Calculations on Br₂I₂OW (P1̄, no. 2) with r2SCAN+rVV10 yield a volume of 28.5 Å³ per atom.
Calculations on bcc Nb with ADP (force field) yield a volume of 17.7 Å³ per atom. When it is measured, the volume is 18.56 Å³/atom (diffraction).
With MACE-MPA-0 (machine-learned potential), we obtain for ErPSe₄ (I4₁/amd, no. 141) (remark: doubtful: it relaxed to a cell whose proportions differ from the given one's by over 8%) a volume of 30.0 Å³ per atom.
Calculations on Ca2SnO4 (Pbam) (-1.5% biaxial strain in the (001) plane) with rigid-ion Morse (force field) yield a volume of 12.9 Å³ per atom. As measured, unstrained Ca2SnO4 (Pbam) has a volume of 13.02 Å³/atom (diffraction).
With r2SCAN+rVV10, we obtain for V2TiS4Se2 (P3m1) a volume of 19.7 Å³ per atom.
With DFT (PBEsol), we obtain for Li2RuO3 (C2/m) (C2 order with 50% unlike pairs) a volume of 8.4 Å³ per atom.
With WC, we obtain for Au₂Lu (P6/mmm, no. 191) a volume of 20.2 Å³ per atom.
Calculations on BaLa4Y4 (I4/mmm) with vdW-DF-cx yield a volume of 34.1 Å³ per atom.
With r2SCAN+D3(BJ)-ATM+SOC, we obtain for C₆H₆In₂F₂Se₄ (P1̄, no. 2) (at 1 GPa) a volume of 15.5 Å³ per atom.
With PET-OMat-S (machine-learned potential), we obtain for Bi₂O₂S (Pnnm, no. 58) (+0.5% biaxial strain in the (100) plane) a volume of 18.6 Å³ per atom.
Calculations on CuGa₂NaTe₄ (I4̄2m, no. 121) with PET-OMat-S (machine-learned potential) yield a volume of 31.6 Å³ per atom.
Calculations on GaInTe₃ (R3m, no. 160) with r2SCAN+D3(BJ) yield a volume of 28.5 Å³ per atom.
Calculations on Al₄As₄Bi₃In₃ (R3m, no. 160) (at 1 GPa) with DFT (PBEsol) yield a volume of 28.3 Å³ per atom.
With r2SCAN meta-GGA, we obtain for Ni₃P (P6₃22, no. 182) a volume of 12.1 Å³ per atom. Experiment gives Ni3P (I-4) a volume of 10.98 Å³/atom (diffraction).
Calculations on PtSr₂Zn (R3m, no. 160) with DFT (PBEsol) yield a volume of 32.0 Å³ per atom.
Calculations on Ba₂Pt₄Si₃Ta (P4̄m2, no. 115) with r2SCAN+SOC yield a volume of 20.1 Å³ per atom.